Calculated properties

Calculations on TiNi2 in Fd-3m (-0.8% uniaxial strain along [001]) with PET-OMAD-S (machine-learned potential) yield an atomic volume of 12.1 Å^3/atom.

Calculations on In₂Ga₂AsP₂Sb in #3 (-1% biaxial strain in the (100) plane) with r2SCAN yield an atomic volume of 25.4 Å^3/atom.

Calculations on the titanium vanadium carbide Ti₃VC₄ in #221 with r2SCAN yield an atomic volume of 9.8 Å^3/atom.

With MEAM (force field), we obtain for AlN in Fm-3m (+0.8% uniaxial strain along [111]) an atomic volume of 8.6 Å^3/atom. As measured, unstrained AlN (P63mc) has a volume of 10.43 Å³/atom (diffraction).

Calculations on the potassium copper silver carbide K₃Cu₂AgC₆ in #12 with PBEsol (remark: doubtful: it relaxed to a cell whose proportions differ from the given one's by over 8%) yield an atomic volume of 22.4 Å^3/atom.

With GFN1-xTB (tight binding), we obtain for the nickel platinum silicide Ni₃PtSi₈ in #221 an atomic volume of 15.7 Å^3/atom.

Calculations on CaZn2GaAl in I-4m2 with PBEsol+D3(BJ) yield an atomic volume of 17.8 Å^3/atom.

With HSE06, we obtain for LuAlTa2O8 in Cmmm an atomic volume of 11.5 Å^3/atom.

With PET-OMAD-S (machine-learned potential), we obtain for MgSO4 in Pmn21 an atomic volume of 10.8 Å^3/atom. When MgSO4 (Pnma) is measured, the volume is 11.39 Å³/atom (300 K, diffraction).

Calculations on the lanthanum nickel zinc germanide LaNiZnGe₂ in #119 with PBEsol yield an atomic volume of 17.7 Å^3/atom.

With MACE-MPA-0 (machine-learned potential), we obtain for LaAs₂O₄Br in #123 an atomic volume of 15.8 Å^3/atom.

Calculations on Au6In in C2/m with PET-OMAD-S (machine-learned potential) yield an atomic volume of 17.4 Å^3/atom.

With HSE06, we obtain for the Ti-Mo-Al compound TiMoAl in #194 an atomic volume of 15.4 Å^3/atom.

Calculations on LaRh2In3 in P6/mmm with HSEsol yield an atomic volume of 20.9 Å^3/atom.

Calculations on PbZn₃S₂Se₂ in #6 with HISS yield an atomic volume of 24.2 Å^3/atom.

With r2SCAN, we obtain for WC-type NbN an atomic volume of 10.9 Å^3/atom. In the lab, it shows a volume of 10.44 Å³/atom (diffraction).

Calculations on the Ca-Al-Ni compound CaAlNi₄ in #216 with OFR2 yield an atomic volume of 13.2 Å^3/atom.

With r2SCAN, we obtain for Ga3Al4P3As4 in R3m an atomic volume of 21.8 Å^3/atom.

With r2SCAN+SOC, we obtain for the niobium zirconium carbide Nb₂ZrC₃ in #71 an atomic volume of 11.8 Å^3/atom.

Calculations on AlB2-type TiB₂ in #191 with PET-OMat-S (machine-learned potential) yield an atomic volume of 8.6 Å^3/atom. Experimentally, TiB2 (P6/mmm) has a volume of 8.55 Å³/atom (diffraction).

With r2SCAN, we obtain for ordered CdS₀.₂₅Se₀.₇₅ in #6 (+0.8% biaxial strain in the (001) plane) an atomic volume of 28.2 Å^3/atom.

Calculations on the barium platinum phosphide BaPt₂P₄ in #71 with PBEsol yield an atomic volume of 19.5 Å^3/atom.

Calculations on Cs₂Ta₂TeSSe₄ in #1 with rev-vdW-DF2 yield an atomic volume of 31.2 Å^3/atom.

Calculations on GaGe₃C₃N in #6 with LDA yield an atomic volume of 11.4 Å^3/atom.